Simulation summary

CsAu₂RhCl₆ (space group R3̄, no. 148) (under 6 GPa) was studied in N12-SX, where its calculated minimum direct band gap equals 2.805 eV.

Within WC, In₂SSe₂ (space group Imm2, no. 44) is found to have a calculated minimum direct band gap of 0.685 eV.

Within TM, Li₄HgN₂ (space group R3̄m, no. 166) is found to have a calculated minimum direct band gap of 1.362 eV.

Within GGA-PBEsol, Al₃P₂As (space group P3m1, no. 156) (+2.25% equibiaxial strain in (0001), other strain components zero) is found to have a calculated minimum direct band gap of 2.090 eV.

Within SCAN+rVV10, HgCd₂STe₂ (space group Cm, no. 8) is found to have a calculated minimum direct band gap of 0.275 eV.

chalcopyrite AgAlSe₂ (uniaxial [100] strain of +1%) was studied in DD-RSH-CAM, where its calculated minimum direct band gap equals 2.814 eV. In the lab, unstrained AgAlSe2 (I-42d) shows a band gap of 2.55 eV.

Within DD-r2SCANH, MgSc₂SnO₆ (space group R3, no. 146) is found to have a calculated minimum direct band gap of 6.754 eV.

3R-CuInO₂ (+1% strain along the [0001] axis, no transverse cell relaxation) was studied in HSE, where its calculated minimum direct band gap equals 2.530 eV.

Within HSE, Cu2ZnSiS4 (space group Pmn21) is found to have a calculated minimum direct band gap of 2.715 eV. In the lab, it shows a smallest direct gap of 3.32 eV (wurtz-stannite, 300 K).

Within r²SCAN, K₂NaBi (space group P6₃/mmc, no. 194) is found to have a calculated minimum direct band gap of 0.388 eV.

Within r²SCAN, Al₂SSe₂ (space group Cm, no. 8) is found to have a calculated minimum direct band gap of 1.817 eV.

ZrIrBi (space group F4̄3m, no. 216) was studied in HSE12, where its calculated minimum direct band gap equals 1.131 eV.

Within GW (G0W0 from HSE06), NaMg₄Sb₃ (space group P4/mmm, no. 123) (under 2 GPa) is found to have a calculated minimum direct band gap of 1.344 eV.

rhombohedral LaAlO₃ was studied in TASK, where its calculated minimum direct band gap equals 5.260 eV. Measurements on LaAlO3 (R-3c) find a band gap of 5.6 eV (single crystal, optical measurement).

ordered In₀.₇₅Ga₀.₂₅As (space group P4̄m2, no. 115) was studied in HISS, where its calculated minimum direct band gap equals 0.799 eV. In the lab, In0.75Ga0.25As (alloy, F-43m) shows a band gap of 0.57 eV (13 K, photoluminescence).

NbIrSi (space group F4̄3m, no. 216) (at the lattice parameters of NbIrGe) was studied in PBE0+SOC, where its calculated minimum direct band gap equals 2.331 eV.